the Hf-Co-Ag compound HfCo₂Ag (P4/mmm, #123) was studied in r2SCAN+SOC, where its net moment equals 0.2 μB/atom.

Within DFT-r2SCAN, the Sc-Ru-Ni-Ga compound ScRuNiGa (F-43m, #216) (at the lattice parameters of ScRuNiAl) is found to have a net moment of 0.0 μB/atom.

wolframite WNiO₄ ((010)-plane biaxial strain: +0.75%) was studied in DFT-HSE06 (remark: not the ground state), where its net moment equals 0.3 μB/atom.

Within rev-vdW-DF2, AgCuAsO4 (I-4) (+3% shear strain between [100] and [001]) is found to have a net moment of 0.1 μB/atom.

Within DFT-HSE06, Ca₂FeO₃ (calcium iron oxide) (P-3m1, #164) is found to have a net moment of 0.7 μB/atom.

Within optB86b-vdW+U, RbFeTe₂ (rubidium iron telluride) (C2/c, #15) is found to have a net moment of 0.0 μB/atom.

Ba₂RuTlO₆ (barium ruthenium thallium oxide) (Fm-3m, #225) (at the lattice parameters of Ba₂RuAlO₆) was studied in v2-sregTM, where its net moment equals 0.3 μB/atom.

Within DFT-r2SCAN, Mn₂CoGe (manganese cobalt germanide) (F-43m, #216) (-0.75% uniaxial deformation along [001]) is found to have a net moment of 2.2 μB/atom. When unstrained Mn2CoGe (F-43m) is measured, the saturation moment per atom is 0.7475 μB (polycrystal, 5 K, SQUID).